Relaxed structures from a DFT study of Nb on As's site in As2Se3 (P21/c)

They can include metastable forms and reference structures, such as a clean host or a free molecule. Learned potentials proposed many of the starting structures, and made any amorphous part.

A periodic cell (As23NbSe36, charge +1, atomic moments summing to 0.7 μB), relaxed in r2SCAN+rVV10 with forces of up to 0.14 eV/Å left:
60
Lattice="0 9.9959 0 0.1042 0 12.0943 12.9675 0 0.0064" pbc="T T T"
As 3.848 6.753 0.202
As 8.163 6.776 0.2
As 12.557 6.64 0.255
Se 0.214 8.766 1.167
Se 4.471 8.834 1.211
Se 8.862 8.835 1.194
Se 1.807 2.06 1.366
Se 6.213 2.118 1.468
Se 10.53 2.069 1.483
Se 6.644 5.972 1.92
Se 2.358 5.939 1.951
Se 10.978 5.926 1.969
As 1.752 8.075 2.904
As 6.066 8.102 2.885
As 10.448 8.105 2.868
As 0.464 3.049 3.139
As 4.836 3.114 3.248
As 9.101 3.095 3.183
Se 8.462 0.946 4.092
Se 12.884 0.895 4.088
Se 4.288 0.964 4.193
Se 0.336 7.013 4.61
Se 9.054 7.143 4.64
Se 4.708 7.088 4.651
Se 2.067 3.804 4.812
Se 10.662 3.757 4.904
Se 6.423 3.876 4.943
As 11.27 1.612 5.78
As 2.686 1.753 5.863
As 7.073 1.767 5.887
As 1.719 8.206 6.242
As 10.618 8.201 6.188
As 6.057 8.361 6.24
Se 2.426 6.145 7.236
Se 10.994 6.132 7.297
Se 6.987 6.414 7.291
Se 12.551 2.632 7.537
Se 4.067 2.919 7.524
Se 8.561 2.958 7.567
Se 9.18 9.394 7.937
Se 0.209 8.973 8.025
Se 4.53 9.074 7.979
As 3.97 6.924 8.931
As 12.628 6.808 8.973
As 8.457 7.244 9.025
Nb 10.834 1.568 9.105
As 2.687 1.875 9.236
As 7.003 2.022 9.223
Se 10.709 3.924 10.121
Se 1.923 3.948 10.177
Se 6.475 4.123 10.228
Se 2.543 7.905 10.65
Se 12.6 1.019 10.746
Se 11.245 7.784 10.717
Se 6.887 8.055 10.689
Se 4.313 1.211 10.913
Se 8.708 1.229 10.85
As 0.366 3.098 11.829
As 4.906 3.293 11.937
As 9.283 3.324 11.964

A periodic cell (As23NbSe36, charge +2), relaxed in r2SCAN+rVV10 with forces of up to 0.18 eV/Å left:
60
Lattice="0 9.9959 0 0.1042 0 12.0943 12.9675 0 0.0064" pbc="T T T"
As 3.756 6.759 0.113
As 12.365 6.809 0.071
As 8.087 6.784 0.172
Se 0.078 8.828 1.142
Se 4.385 8.817 1.171
Se 8.74 8.847 1.2
Se 10.667 2.037 1.44
Se 1.999 2.119 1.473
Se 6.279 2.084 1.495
Se 2.218 5.899 1.804
Se 10.884 5.921 1.825
Se 6.586 5.947 1.901
As 1.664 8.015 2.781
As 10.344 8.054 2.815
As 5.932 8.063 2.864
As 0.505 2.853 3.249
As 4.934 3.101 3.248
As 9.406 3.002 3.253
Se 12.926 0.637 4.2
Se 4.337 0.962 4.19
Se 8.999 0.873 4.44
Se 0.241 6.988 4.502
Se 4.533 7.006 4.572
Se 8.901 7.098 4.558
Se 1.966 3.714 4.948
Se 6.634 3.772 4.869
Se 10.997 3.468 5.047
Nb 11.297 1.097 5.941
As 2.848 1.714 5.952
As 7.148 1.743 5.964
As 1.644 8.2 6.052
As 5.921 8.235 6.177
As 10.154 8.344 6.216
Se 6.578 6.18 7.227
Se 11.039 6.351 7.156
Se 2.12 6.223 7.251
Se 12.552 2.722 7.476
Se 4.207 3.016 7.508
Se 8.605 2.833 7.579
Se 12.959 9.406 7.667
Se 4.389 9.07 7.876
Se 8.688 9.078 7.971
As 12.468 7.279 8.85
As 8.122 6.908 8.925
As 3.787 6.965 8.88
As 7.049 1.94 9.302
As 2.788 2.037 9.255
As 11.323 1.806 9.395
Se 10.747 4.004 10.207
Se 6.53 4.105 10.237
Se 2.191 4.157 10.236
Se 2.456 8.004 10.625
Se 6.752 7.951 10.642
Se 11.013 8.085 10.613
Se 4.351 1.234 10.927
Se 8.559 1.165 11.018
Se 13.054 1.192 10.958
As 0.658 3.298 11.933
As 4.995 3.301 11.967
As 9.253 3.257 11.982

A periodic cell (As23NbSe36, charge +1, atomic moments summing to 0.7 μB), relaxed in r2SCAN+rVV10:
60
Lattice="0 9.9959 0 0.1042 0 12.0943 12.9675 0 0.0064" pbc="T T T"
As 3.743 6.765 0.136
As 12.449 6.825 0.106
As 8.127 6.802 0.158
Se 4.412 8.803 1.186
Se 0.117 8.87 1.177
Se 8.752 8.862 1.186
Se 2.054 2.062 1.443
Se 10.58 2.103 1.381
Se 6.254 2.063 1.497
Se 10.902 5.985 1.778
Se 2.23 5.939 1.859
Se 6.601 5.924 1.862
As 10.353 8.097 2.829
As 5.976 8.029 2.861
As 1.647 8.059 2.86
As 9.15 3.046 3.071
As 0.554 3.005 3.167
As 4.871 3.072 3.254
Se 4.277 0.906 4.15
Se 12.579 1.002 4.13
Se 8.947 0.935 4.309
Se 10.712 4.255 4.574
Se 0.242 7.02 4.563
Se 4.601 6.98 4.584
Se 8.898 7.189 4.577
Se 6.541 3.733 4.903
Se 2.054 3.768 4.88
Nb 10.875 2.177 5.708
As 2.74 1.702 5.865
As 7.127 1.654 5.912
As 1.647 8.22 6.169
As 6.005 8.192 6.187
As 10.359 8.257 6.225
Se 2.319 6.172 7.222
Se 10.975 6.171 7.23
Se 6.658 6.154 7.256
Se 8.756 2.68 7.382
Se 12.582 2.676 7.465
Se 4.167 2.924 7.452
Se 0.148 9.049 7.899
Se 8.811 9.046 7.947
Se 4.472 9.075 7.882
As 8.224 6.926 8.931
As 12.558 6.936 8.911
As 3.873 6.969 8.897
As 2.833 1.944 9.221
As 6.91 1.873 9.367
As 11.3 1.877 9.378
Se 2.276 4.071 10.199
Se 6.52 4.104 10.196
Se 10.75 4.071 10.217
Se 2.477 8.006 10.614
Se 6.805 7.965 10.63
Se 11.146 8.014 10.591
Se 4.559 1.202 10.828
Se 13.021 1.214 10.947
Se 8.518 1.197 10.991
As 0.745 3.276 11.928
As 9.196 3.326 11.917
As 4.99 3.299 11.971

A periodic cell (As23NbSe36, charge +1, atomic moments summing to 0.7 μB), relaxed in r2SCAN+rVV10:
60
Lattice="0 9.9959 0 0.1042 0 12.0943 12.9675 0 0.0064" pbc="T T T"
As 3.818 6.753 0.179
As 8.183 6.777 0.19
As 12.509 6.76 0.191
Se 0.187 8.837 1.192
Se 4.484 8.819 1.186
Se 8.832 8.848 1.192
Se 1.962 2.133 1.445
Se 10.561 2.074 1.401
Se 6.21 2.094 1.462
Se 2.315 5.954 1.921
Se 6.666 5.953 1.918
Se 10.973 5.973 1.908
As 1.726 8.083 2.898
As 6.041 8.074 2.882
As 10.427 8.118 2.862
As 9.155 3.003 3.136
As 0.494 3.102 3.135
As 4.822 3.104 3.195
Se 4.249 0.961 4.143
Se 12.661 0.987 4.1
Se 8.772 0.881 4.371
Se 4.651 7.047 4.606
Se 0.298 7.071 4.604
Se 8.992 7.215 4.623
Se 10.597 4.024 4.768
Se 1.999 3.797 4.877
Se 6.473 3.826 4.854
Nb 10.943 1.774 5.648
As 2.704 1.731 5.861
As 6.989 1.794 5.944
As 1.723 8.229 6.232
As 6.042 8.248 6.227
As 10.405 8.324 6.277
Se 2.405 6.157 7.226
Se 6.722 6.187 7.242
Se 11.054 6.207 7.218
Se 12.487 2.529 7.456
Se 4.115 2.922 7.469
Se 8.532 2.858 7.506
Se 0.248 8.999 8.004
Se 4.53 9.056 7.955
Se 8.88 9.068 8.011
As 3.943 6.926 8.931
As 8.266 6.922 8.947
As 12.622 6.867 8.95
As 2.735 1.923 9.22
As 7.005 1.894 9.268
As 11.227 1.733 9.378
Se 10.737 3.971 10.153
Se 2.131 4.061 10.155
Se 6.463 4.068 10.167
Se 2.526 7.944 10.642
Se 11.208 7.911 10.645
Se 6.855 7.94 10.659
Se 4.323 1.192 10.902
Se 8.506 1.169 10.994
Se 12.962 1.159 10.963
As 0.631 3.274 11.891
As 4.934 3.284 11.91
As 9.207 3.283 11.91

A periodic cell (As23NbSe36, atomic moments summing to 1.4 μB), relaxed in r2SCAN+rVV10 with forces of up to 0.20 eV/Å left:
60
Lattice="0 9.9959 0 0.1042 0 12.0943 12.9675 0 0.0064" pbc="T T T"
As 3.778 6.747 0.149
As 12.436 6.763 0.141
As 8.138 6.766 0.176
Se 0.136 8.822 1.159
Se 4.435 8.813 1.168
Se 8.776 8.84 1.179
Se 10.618 2.073 1.415
Se 2.002 2.074 1.465
Se 6.25 2.051 1.459
Se 2.253 5.925 1.865
Se 6.626 5.928 1.9
Se 10.925 5.961 1.89
As 10.397 8.122 2.831
As 1.674 8.053 2.859
As 5.995 8.055 2.852
As 9.258 3.157 3.128
As 0.475 2.955 3.18
As 4.876 3.073 3.201
Se 12.84 0.778 4.176
Se 4.282 0.948 4.179
Se 8.833 0.98 4.274
Se 4.607 7.02 4.576
Se 0.247 7.055 4.576
Se 8.998 7.231 4.618
Se 10.786 3.753 4.847
Se 1.997 3.77 4.86
Se 6.517 3.804 4.851
Nb 11.072 1.387 5.802
As 2.747 1.752 5.901
As 7.123 1.76 5.899
As 1.679 8.242 6.179
As 6.003 8.24 6.182
As 10.333 8.465 6.263
Se 2.326 6.178 7.205
Se 6.675 6.189 7.224
Se 11.041 6.32 7.163
Se 12.562 2.74 7.444
Se 8.629 2.851 7.488
Se 4.166 2.989 7.466
Se 4.484 9.064 7.9
Se 0.242 9.101 7.959
Se 8.768 9.103 7.986
As 3.887 6.944 8.891
As 8.228 6.93 8.917
As 12.572 6.963 8.912
As 7.086 1.934 9.235
As 2.766 2.011 9.219
As 11.38 1.817 9.307
Se 10.775 4.002 10.164
Se 2.211 4.13 10.217
Se 6.517 4.085 10.183
Se 6.818 7.931 10.642
Se 2.5 7.971 10.621
Se 11.146 7.978 10.624
Se 0.103 1.183 10.932
Se 4.351 1.202 10.873
Se 8.556 1.179 10.971
As 0.7 3.263 11.936
As 4.982 3.264 11.916
As 9.278 3.265 11.928

A periodic cell (As23NbSe36, charge -1, atomic moments summing to 0.6 μB), relaxed in r2SCAN+rVV10 with forces of up to 0.12 eV/Å left:
60
Lattice="0 9.9959 0 0.1042 0 12.0943 12.9675 0 0.0064" pbc="T T T"
As 9.188 3.302 0.016
As 3.745 6.769 0.142
As 12.377 6.893 0.072
As 8.047 6.774 0.16
Se 4.434 8.804 1.206
Se 0.04 8.91 1.194
Se 8.65 8.81 1.268
Se 2.047 1.987 1.401
Se 6.213 2.002 1.506
Se 10.604 2.103 1.578
Se 10.871 5.942 1.689
Se 2.181 5.974 1.836
Se 6.529 5.858 1.858
As 1.653 8.125 2.809
As 10.217 7.947 2.891
As 5.956 7.951 2.896
As 0.507 2.879 3.169
As 4.865 2.929 3.307
As 9.658 3.374 3.475
Se 4.206 0.794 4.235
Se 12.61 0.864 4.204
Se 11.495 4.362 4.613
Se 8.838 6.812 4.575
Se 4.552 6.903 4.6
Se 0.3 7.113 4.559
Se 9.012 0.472 4.652
Se 6.579 3.508 4.881
Se 2.046 3.706 4.855
Nb 10.812 2.186 5.541
As 2.705 1.694 5.938
As 7.258 1.461 5.994
As 6.024 8.077 6.182
As 10.189 8.11 6.172
As 1.64 8.292 6.207
Se 8.869 2.832 7.154
Se 2.25 6.21 7.236
Se 6.615 6.033 7.289
Se 10.813 6.061 7.347
Se 12.496 2.895 7.447
Se 4.163 2.909 7.484
Se 12.959 9.078 7.823
Se 4.532 9.007 7.89
Se 8.683 8.954 7.9
As 3.851 6.931 8.908
As 12.408 6.972 8.891
As 8.18 6.849 8.965
As 2.742 1.98 9.239
As 11.275 1.944 9.295
As 7.003 1.989 9.455
Se 2.207 4.09 10.255
Se 6.446 4.111 10.34
Se 10.752 4.087 10.317
Se 2.482 8.005 10.615
Se 6.756 7.965 10.637
Se 11.044 8.077 10.589
Se 4.377 1.177 10.865
Se 12.993 1.19 10.864
Se 8.573 1.23 11.085
As 0.667 3.206 11.959
As 4.86 3.207 12.054

A periodic cell (As23NbSe36, charge -1, atomic moments summing to 1.9 μB), relaxed in r2SCAN+rVV10:
60
Lattice="0 9.9959 0 0.1042 0 12.0943 12.9675 0 0.0064" pbc="T T T"
As 4.781 3.237 0.034
As 12.345 6.856 0.079
As 3.695 6.773 0.153
As 8.022 6.78 0.16
Se 4.37 8.807 1.222
Se 8.634 8.83 1.23
Se 12.942 8.877 1.222
Se 2.098 1.982 1.437
Se 10.647 2.061 1.437
Se 6.254 2.016 1.559
Se 10.798 5.944 1.695
Se 2.138 5.966 1.844
Se 6.513 5.875 1.87
As 1.574 8.097 2.846
As 5.915 7.979 2.892
As 10.201 7.991 2.868
As 0.566 2.861 3.183
As 9.487 3.161 3.282
As 4.935 2.951 3.376
Se 12.797 0.812 4.194
Se 4.234 0.819 4.271
Se 9.033 0.634 4.435
Se 11.199 4.336 4.528
Se 4.525 6.923 4.599
Se 8.799 6.909 4.572
Se 0.234 7.045 4.588
Se 2.065 3.733 4.883
Se 6.638 3.536 4.984
Nb 10.922 2.157 5.537
As 7.327 1.458 6.001
As 2.704 1.704 5.961
As 5.966 8.117 6.192
As 10.206 8.115 6.184
As 1.599 8.265 6.199
Se 9.056 2.618 7.234
Se 6.54 6.061 7.297
Se 10.878 6.07 7.29
Se 2.24 6.2 7.252
Se 12.634 2.75 7.441
Se 4.164 2.942 7.507
Se 8.707 8.943 7.923
Se 4.468 9.044 7.893
Se 12.973 9.073 7.857
As 3.817 6.958 8.924
As 12.434 6.96 8.903
As 8.112 6.841 8.957
As 11.358 1.944 9.318
As 2.793 1.996 9.279
As 6.916 2.083 9.401
Se 2.259 4.111 10.286
Se 10.807 4.09 10.289
Se 6.447 4.176 10.357
Se 2.435 8.025 10.635
Se 6.729 7.972 10.634
Se 11.036 8.052 10.583
Se 0.098 1.202 10.898
Se 4.44 1.217 10.916
Se 8.52 1.242 10.989
As 0.738 3.216 11.993
As 9.278 3.28 12.014

A periodic cell (As23NbSe36, charge -2), relaxed in r2SCAN+rVV10 with forces of up to 0.14 eV/Å left:
60
Lattice="0 9.9959 0 0.1042 0 12.0943 12.9675 0 0.0064" pbc="T T T"
As 12.357 6.625 0.225
As 3.773 6.822 0.171
As 8.17 7.007 0.241
Se 0.065 8.715 1.198
Se 4.3 8.914 1.234
Se 8.885 9.036 1.317
Se 10.863 2.108 1.385
Se 1.573 2.005 1.463
Se 6.237 2.268 1.565
Se 2.288 5.82 1.805
Se 10.729 5.872 1.864
Se 6.615 6.132 1.913
As 12.905 3.289 2.765
As 1.613 7.9 2.879
As 5.952 8.239 2.873
As 10.407 8.055 2.951
As 4.717 3.178 3.237
As 8.752 2.321 3.951
Se 4.219 1.023 4.186
Se 0.498 0.231 4.572
Se 10.278 0.62 4.648
Se 0.253 6.751 4.569
Se 4.632 7.185 4.623
Se 8.874 7.167 4.628
Se 1.655 3.7 4.855
Se 10.288 3.901 4.855
Se 6.161 4.055 4.948
Nb 12.248 2.214 5.07
As 2.701 1.771 5.934
As 7.193 2.048 5.853
As 1.644 8.012 6.177
As 10.439 8.113 6.258
As 6.002 8.381 6.27
Se 2.426 5.989 7.256
Se 10.885 5.99 7.295
Se 6.671 6.317 7.305
Se 12.927 2.988 7.426
Se 4.242 2.998 7.502
Se 8.453 3.103 7.616
Se 0.141 8.843 7.896
Se 4.368 9.105 7.922
Se 8.96 9.12 7.94
As 12.527 6.734 8.93
As 3.881 6.951 8.928
As 11.414 1.899 9
As 8.249 7.075 8.986
As 2.816 2.011 9.198
As 7.055 2.103 9.355
Se 10.882 4.028 10.043
Se 2.216 4.067 10.262
Se 6.411 4.216 10.329
Se 13.019 1.056 10.627
Se 11.166 7.839 10.627
Se 2.419 7.933 10.627
Se 6.873 8.176 10.68
Se 4.334 1.227 10.951
Se 8.662 1.339 11.02
As 0.488 3.111 11.756
As 4.86 3.305 11.99
As 9.564 3.362 12.006

A periodic cell (As23NbSe36, charge -2, atomic moments summing to 1.3 μB), relaxed in r2SCAN+rVV10 with forces of up to 0.13 eV/Å left:
60
Lattice="0 9.9959 0 0.1042 0 12.0943 12.9675 0 0.0064" pbc="T T T"
As 9.372 3.247 0.019
As 3.745 6.778 0.123
As 12.453 6.69 0.173
As 8.157 6.872 0.222
Se 0.136 8.774 1.17
Se 4.274 8.864 1.198
Se 10.791 1.756 1.348
Se 8.914 8.91 1.258
Se 1.577 2.059 1.415
Se 6.254 2.261 1.615
Se 2.238 5.828 1.795
Se 10.916 5.861 1.869
Se 6.596 6.095 1.917
As 12.551 2.986 2.526
As 5.941 8.231 2.835
As 1.656 7.92 2.864
As 10.44 8.039 2.936
As 4.74 3.133 3.299
As 8.718 2.115 4.068
Se 4.296 0.969 4.2
Se 0.631 0.439 4.471
Se 10.166 3.944 4.632
Se 0.262 6.806 4.559
Se 4.637 7.201 4.611
Se 8.898 7.192 4.611
Se 1.577 3.667 4.85
Se 10.392 0.652 4.946
Se 6.245 4.069 4.936
Nb 12.179 2.464 5.176
As 2.449 1.595 5.698
As 7.143 2.071 5.966
As 1.648 8.046 6.176
As 10.463 8.08 6.274
As 6.013 8.398 6.262
Se 2.483 6.001 7.178
Se 10.911 5.938 7.294
Se 6.684 6.316 7.269
Se 12.813 3.002 7.549
Se 4.336 3.16 7.582
Se 8.449 3.181 7.66
Se 0.145 8.852 7.893
Se 4.408 9.138 7.926
Se 8.977 9.084 7.95
As 12.524 6.736 8.918
As 3.914 6.953 8.882
As 8.273 7.017 8.956
As 11.293 1.925 9.107
As 2.949 2.119 9.128
As 6.979 2.228 9.363
Se 10.767 4.04 10.199
Se 2.25 4.15 10.253
Se 6.524 4.308 10.484
Se 13.009 1.145 10.625
Se 2.443 7.949 10.58
Se 11.169 7.859 10.617
Se 6.898 8.089 10.68
Se 4.386 1.298 10.976
Se 8.569 1.297 11.022
As 0.559 3.219 11.698
As 4.908 3.346 12.054

A periodic cell (As23NbSe36, atomic moments summing to 1.3 μB), relaxed in r2SCAN+rVV10:
60
Lattice="0 9.9959 0 0.1042 0 12.0943 12.9675 0 0.0064" pbc="T T T"
As 3.701 6.769 0.146
As 12.366 6.856 0.085
As 8.044 6.78 0.162
Se 4.386 8.801 1.209
Se 8.651 8.821 1.25
Se 12.968 8.878 1.217
Se 2.097 2.002 1.416
Se 6.26 2.023 1.536
Se 10.639 2.066 1.487
Se 10.827 5.931 1.71
Se 2.155 5.957 1.846
Se 6.524 5.87 1.861
As 1.596 8.087 2.84
As 5.922 7.966 2.885
As 10.224 7.971 2.876
As 0.549 2.887 3.177
As 4.887 2.981 3.32
As 9.49 3.178 3.341
Se 4.223 0.831 4.208
Se 12.625 0.889 4.192
Se 9.02 0.658 4.521
Se 11.238 4.318 4.57
Se 4.532 6.913 4.596
Se 8.823 6.895 4.58
Se 0.24 7.048 4.577
Se 6.572 3.554 4.941
Se 2.047 3.726 4.875
Nb 10.881 2.192 5.656
As 2.712 1.687 5.921
As 7.226 1.474 5.978
As 5.976 8.104 6.181
As 10.228 8.116 6.185
As 1.602 8.255 6.197
Se 2.239 6.194 7.249
Se 8.825 2.712 7.299
Se 6.579 6.07 7.288
Se 10.888 6.085 7.307
Se 12.586 2.788 7.485
Se 4.171 2.913 7.472
Se 4.471 9.038 7.88
Se 8.716 8.973 7.905
Se 12.982 9.08 7.856
As 3.82 6.957 8.917
As 12.455 6.974 8.914
As 8.148 6.876 8.951
As 2.822 1.956 9.241
As 11.311 1.924 9.355
As 6.963 1.963 9.437
Se 2.279 4.067 10.251
Se 6.511 4.143 10.316
Se 10.759 4.08 10.316
Se 2.446 8.024 10.629
Se 6.743 7.966 10.635
Se 11.051 8.054 10.594
Se 4.567 1.192 10.821
Se 13.035 1.194 10.908
Se 8.555 1.209 11.038
As 0.733 3.226 11.958
As 4.957 3.241 12.054
As 9.267 3.292 12.07

A periodic cell (As23NbSe36, charge +1, atomic moments summing to 0.7 μB), relaxed in r2SCAN+rVV10 with forces of up to 0.14 eV/Å left:
60
Lattice="0 9.9959 0 0.1042 0 12.0943 12.9675 0 0.0064" pbc="T T T"
As 4.857 3.27 0.024
As 3.703 6.777 0.134
As 12.382 6.874 0.074
As 8.054 6.789 0.16
Se 4.394 8.799 1.205
Se 0.014 8.889 1.208
Se 8.665 8.819 1.257
Se 2.088 1.992 1.386
Se 10.576 2.08 1.495
Se 6.272 2.03 1.572
Se 10.849 5.921 1.697
Se 2.157 5.954 1.833
Se 6.529 5.859 1.851
As 1.614 8.081 2.831
As 10.24 7.946 2.871
As 5.929 7.954 2.881
As 0.561 2.881 3.153
As 9.523 3.251 3.34
As 4.891 2.981 3.352
Se 4.225 0.825 4.23
Se 12.651 0.89 4.256
Se 8.993 0.653 4.494
Se 11.351 4.274 4.563
Se 4.536 6.904 4.59
Se 8.847 6.857 4.571
Se 0.253 7.058 4.57
Se 2.04 3.726 4.862
Se 6.574 3.541 4.976
Nb 10.868 2.141 5.597
As 2.71 1.686 5.922
As 7.256 1.469 6.012
As 5.983 8.094 6.172
As 10.24 8.092 6.177
As 1.623 8.251 6.19
Se 2.254 6.199 7.248
Se 8.894 2.694 7.293
Se 6.583 6.067 7.29
Se 10.909 6.077 7.301
Se 12.461 2.831 7.486
Se 4.152 2.943 7.462
Se 12.996 9.087 7.841
Se 4.478 9.047 7.867
Se 8.734 8.961 7.899
As 8.156 6.874 8.949
As 3.831 6.975 8.919
As 12.469 6.989 8.91
As 2.831 1.978 9.235
As 11.248 1.882 9.377
As 6.82 1.965 9.495
Se 2.279 4.07 10.254
Se 10.719 4.053 10.314
Se 6.46 4.178 10.365
Se 2.455 8.05 10.625
Se 6.754 7.969 10.63
Se 11.054 8.059 10.586
Se 4.652 1.207 10.793
Se 13.015 1.194 10.892
Se 8.469 1.198 11.054
As 0.714 3.228 11.942
As 9.204 3.291 12.054

A periodic cell (As23NbSe36, charge +2), relaxed in r2SCAN+rVV10 with forces of up to 0.18 eV/Å left:
60
Lattice="0 9.9959 0 0.1042 0 12.0943 12.9675 0 0.0064" pbc="T T T"
As 3.725 6.754 0.117
As 12.334 6.8 0.08
As 8.054 6.77 0.18
Se 0.041 8.823 1.144
Se 4.353 8.813 1.172
Se 8.701 8.838 1.201
Se 10.693 2.043 1.436
Se 2.029 2.114 1.481
Se 6.308 2.078 1.491
Se 2.188 5.904 1.815
Se 10.854 5.917 1.84
Se 6.547 5.937 1.907
As 1.629 8.023 2.786
As 10.309 8.056 2.817
As 5.899 8.059 2.865
As 9.425 3.018 3.241
As 4.962 3.101 3.242
As 0.531 2.854 3.25
Se 12.937 0.642 4.209
Se 4.359 0.963 4.185
Se 9.017 0.88 4.412
Se 0.211 6.998 4.513
Se 4.497 7.009 4.576
Se 8.872 7.111 4.569
Se 1.991 3.718 4.945
Se 6.661 3.773 4.866
Se 11.014 3.483 5.032
Nb 11.298 1.115 5.943
As 7.172 1.733 5.942
As 2.875 1.72 5.951
As 1.623 8.207 6.061
As 5.887 8.235 6.182
As 10.128 8.355 6.227
Se 6.543 6.18 7.232
Se 11.009 6.356 7.155
Se 2.091 6.224 7.256
Se 12.573 2.731 7.465
Se 4.241 3.019 7.502
Se 8.655 2.8 7.554
Se 12.941 9.408 7.677
Se 4.364 9.078 7.887
Se 8.653 9.07 7.982
As 8.095 6.894 8.928
As 3.757 6.968 8.882
As 12.437 7.278 8.853
As 7.099 1.919 9.29
As 2.825 2.042 9.251
As 11.364 1.809 9.394
Se 10.786 4.005 10.208
Se 6.575 4.085 10.223
Se 2.233 4.161 10.241
Se 6.727 7.939 10.647
Se 2.425 8.003 10.63
Se 10.985 8.079 10.621
Se 0.134 1.201 10.944
Se 4.387 1.23 10.918
Se 8.609 1.168 11.01
As 0.697 3.301 11.939
As 5.03 3.297 11.956
As 9.282 3.264 11.978

A periodic cell (As23NbSe36, atomic moments summing to 1.4 μB), relaxed in r2SCAN+rVV10 with forces of up to 0.21 eV/Å left:
60
Lattice="0 9.9959 0 0.1042 0 12.0943 12.9675 0 0.0064" pbc="T T T"
As 3.717 6.759 0.136
As 12.35 6.783 0.088
As 8.061 6.763 0.166
Se 0.012 8.823 1.156
Se 4.371 8.813 1.186
Se 8.691 8.826 1.203
Se 6.272 2.03 1.486
Se 10.672 2.02 1.454
Se 2.03 2.052 1.489
Se 2.171 5.924 1.822
Se 10.858 5.92 1.836
Se 6.543 5.913 1.879
As 1.595 8.059 2.812
As 10.303 8.053 2.829
As 5.917 8.027 2.866
As 0.467 2.879 3.24
As 4.902 3.042 3.23
As 9.394 3.075 3.252
Se 12.967 0.711 4.227
Se 4.295 0.926 4.211
Se 8.989 0.928 4.418
Se 0.201 7.028 4.538
Se 4.526 6.979 4.58
Se 8.892 7.078 4.566
Se 2.031 3.767 4.869
Se 6.567 3.757 4.863
Se 10.941 3.598 4.971
As 7.165 1.726 5.934
As 2.761 1.765 5.924
Nb 11.239 1.208 6.038
As 1.615 8.255 6.091
As 5.929 8.199 6.177
As 10.206 8.337 6.201
Se 2.146 6.229 7.235
Se 6.578 6.151 7.243
Se 10.997 6.298 7.169
Se 8.652 2.818 7.528
Se 12.673 2.816 7.493
Se 4.189 3.008 7.491
Se 12.987 9.316 7.723
Se 4.414 9.066 7.878
Se 8.702 9.068 7.941
As 8.134 6.912 8.92
As 3.776 6.963 8.878
As 12.468 7.196 8.862
As 2.786 2.026 9.233
As 7.115 1.942 9.273
As 11.432 1.917 9.322
Se 6.54 4.081 10.237
Se 10.797 4.065 10.244
Se 2.243 4.133 10.264
Se 6.746 7.942 10.636
Se 2.446 8.011 10.627
Se 11.029 8.067 10.621
Se 0.123 1.202 10.941
Se 4.367 1.192 10.883
Se 8.617 1.177 10.983
As 4.993 3.237 11.951
As 9.318 3.242 11.994
As 0.728 3.256 11.99

A periodic cell (As23NbSe36, charge +1, atomic moments summing to 0.7 μB), relaxed in r2SCAN+rVV10 with forces of up to 0.21 eV/Å left:
60
Lattice="0 9.9959 0 0.1042 0 12.0943 12.9675 0 0.0064" pbc="T T T"
As 12.426 6.766 0.139
As 3.761 6.749 0.154
As 8.131 6.783 0.173
Se 0.111 8.825 1.159
Se 4.416 8.816 1.171
Se 8.777 8.849 1.181
Se 10.577 2.069 1.431
Se 1.988 2.052 1.47
Se 6.266 2.056 1.476
Se 2.24 5.923 1.874
Se 6.617 5.945 1.895
Se 10.911 5.943 1.878
As 1.665 8.052 2.849
As 10.371 8.091 2.833
As 5.981 8.067 2.855
As 0.493 2.901 3.215
As 4.891 3.091 3.206
As 9.228 3.116 3.153
Se 12.813 0.749 4.21
Se 4.306 0.96 4.179
Se 8.86 0.976 4.351
Se 0.243 7.043 4.566
Se 4.597 7.035 4.585
Se 8.947 7.155 4.585
Se 10.842 3.738 4.834
Se 1.995 3.757 4.886
Se 6.525 3.818 4.867
Nb 11.113 1.466 5.866
As 2.794 1.748 5.918
As 7.093 1.769 5.926
As 1.654 8.246 6.166
As 5.986 8.257 6.191
As 10.303 8.369 6.21
Se 2.289 6.195 7.216
Se 6.68 6.212 7.23
Se 11.018 6.283 7.165
Se 12.528 2.793 7.469
Se 8.608 2.859 7.507
Se 4.185 3.01 7.488
Se 0.152 9.122 7.908
Se 4.466 9.069 7.911
Se 8.806 9.106 7.957
As 3.864 6.949 8.897
As 8.231 6.948 8.925
As 12.544 6.993 8.911
As 2.791 2.006 9.231
As 7.066 1.925 9.25
As 11.294 1.849 9.361
Se 10.735 4.031 10.208
Se 2.202 4.116 10.24
Se 6.518 4.084 10.192
Se 2.479 7.972 10.628
Se 6.814 7.953 10.634
Se 11.121 7.986 10.629
Se 4.37 1.207 10.89
Se 13.022 1.188 10.922
Se 8.552 1.174 10.981
As 0.678 3.259 11.942
As 4.993 3.276 11.935
As 9.214 3.274 11.951
